Q: What does Boltzmann equation in PBEsol give for Li$_{2}$ZrF$_{6}$ (C2/c) (temperature: 300)?
A: The average lattice thermal conductivity at room temperature from the Boltzmann transport equation (PBEsol) is 1.91 W/m-K, the phonon thermal conductivity κ$_{ph}$ in the direction where it is lowest, from the Boltzmann equation with the PBEsol functional at room temperature is 1.70 W/m-K, the ratio of κ$_{ph}$ in the most conductive direction to that in the least conductive (300 K, Boltzmann equation, PBEsol) is 1.34, the mean relative phonon linewidth at room temperature (BTE, PBEsol) is 8.0 % and the fraction of lattice thermal conductivity due to wave-like tunneling at room temperature from the Boltzmann transport equation with PBEsol is 42 %.

Task: estimate the Boltzmann equation in PBEsol result for Ba3WO3N2 (I4cm) (temperature: 300).
Answer: average lattice thermal conductivity at room temperature from the Boltzmann transport equation (PBEsol) 1.09 W/m-K

Q: What does Boltzmann equation in PBEsol give for Ba$_{5}$Zr$_{2}$O$_{9}$ (P2/c) (temperature: 300)?
A: The average lattice thermal conductivity at room temperature from the Boltzmann transport equation (PBEsol) is 1.36 W/m-K, the phonon thermal conductivity κ$_{ph}$ in the direction where it is lowest, from the Boltzmann equation with the PBEsol functional at room temperature is 1.13 W/m-K, the ratio of κ$_{ph}$ in the most conductive direction to that in the least conductive (300 K, Boltzmann equation, PBEsol) is 1.49, the mean relative phonon linewidth at room temperature (BTE, PBEsol) is 7.1 % and the fraction of lattice thermal conductivity due to wave-like tunneling at room temperature from the Boltzmann transport equation with PBEsol is 36 %.

Q: What does Boltzmann equation in PBEsol give for ordered Ba$_{0.5}$Sr$_{0.5}$Be$_{2}$N$_{2}$ (I422) (temperature: 300)?
A: The average lattice thermal conductivity at room temperature from the Boltzmann transport equation (PBEsol) is 8.25 W/m-K.

Q: What does Boltzmann equation in PBEsol give for RbIrSeS (P3m1) (temperature: 300)?
A: The average lattice thermal conductivity at room temperature from the Boltzmann transport equation (PBEsol) is 9.98 W/m-K.

When AlTaO4 (C2/m) is measured, the thermal conductivity is 3.9 W/(m K) (polycrystal, 94.5% dense, 298 K, laser flash with DSC heat capacity).
Q: What does Boltzmann equation in PBEsol give for alumotantite (AlTaO$_{4}$) (temperature: 300, grain: 10)?
A: The average lattice thermal conductivity at room temperature from the Boltzmann transport equation (PBEsol) is 10.56 W/m-K, the phonon thermal conductivity κ$_{ph}$ in the direction where it is lowest, from the Boltzmann equation with the PBEsol functional at room temperature is 6.65 W/m-K, the ratio of κ$_{ph}$ in the most conductive direction to that in the least conductive (300 K, Boltzmann equation, PBEsol) is 1.95, the mean relative phonon linewidth at room temperature (BTE, PBEsol) is 1.3 %, the fraction of lattice thermal conductivity due to wave-like tunneling at room temperature from the Boltzmann transport equation with PBEsol is 6 % and the orientation-averaged lattice thermal conductivity κ$_{lat}$ including grain-boundary scattering (d = 10 nm, T = 300 K, PBEsol-BTE) is 3.51 W/m-K.

Q: What does Boltzmann equation in PBEsol give for LaSeBr (Pnma) (temperature: 300)?
A: The average lattice thermal conductivity at room temperature from the Boltzmann transport equation (PBEsol) is 0.58 W/m-K.

Q: What does Boltzmann equation in PBEsol give for ordered NaBeAs$_{0.5}$P$_{0.5}$ (P$\bar{6}$m2) (temperature: 300)?
A: The average lattice thermal conductivity at room temperature from the Boltzmann transport equation (PBEsol) is 9.15 W/m-K, the phonon thermal conductivity κ$_{ph}$ in the direction where it is lowest, from the Boltzmann equation with the PBEsol functional at room temperature is 1.84 W/m-K, the ratio of κ$_{ph}$ in the most conductive direction to that in the least conductive (300 K, Boltzmann equation, PBEsol) is 6.98, the mean relative phonon linewidth at room temperature (BTE, PBEsol) is 1.5 % and the fraction of lattice thermal conductivity due to wave-like tunneling at room temperature from the Boltzmann transport equation with PBEsol is 1 %.